Computed values

Li2Rb2TeSe3 [P3m1], at 0.5 GPa; HSE06@PBE; calculated band gap: 1.42 eV
TaNbO4 [P21/c], -1.5% biaxial strain in the (010) plane; r²SCAN; density of states within about 0.4 eV of the Fermi level: 0.366 states/eV per atom; energy relative to the unstrained cell: 4.640 meV/atom; mean in-plane stress, positive in tension: -4.349 GPa
h-BN [P63/mmc], +3% uniaxial strain along [1-100], other dimensions held; HSE06@PBE; calculated smallest direct gap: 4.686 eV; vs lab value: BN (hexagonal (layered), P63/mmc): smallest direct gap 6.42 eV (film, 300 K, photocurrent excitation spectroscopy)
CuGeO2 [P4/nmm]; GGA-PBE; density of states within about 0.2 eV of the Fermi level: 0.269 states/eV per atom
Ti3C2F [P-4m2]; r²SCAN; density of states within about 0.2 eV of the Fermi level: 0.756 states/eV per atom
TaNbP2 [Pmma]; GGA-PBEsol; volume: 15.7 Å³ per atom
AlB5P6 [P-62m]; PBE+D3 (remark: doubtful); electron effective mass: 0.32 electron masses
Mo3Ti3CN5 [P3m1]; GGA-PBE; density of states within about 0.4 eV of the Fermi level: 0.493 states/eV per atom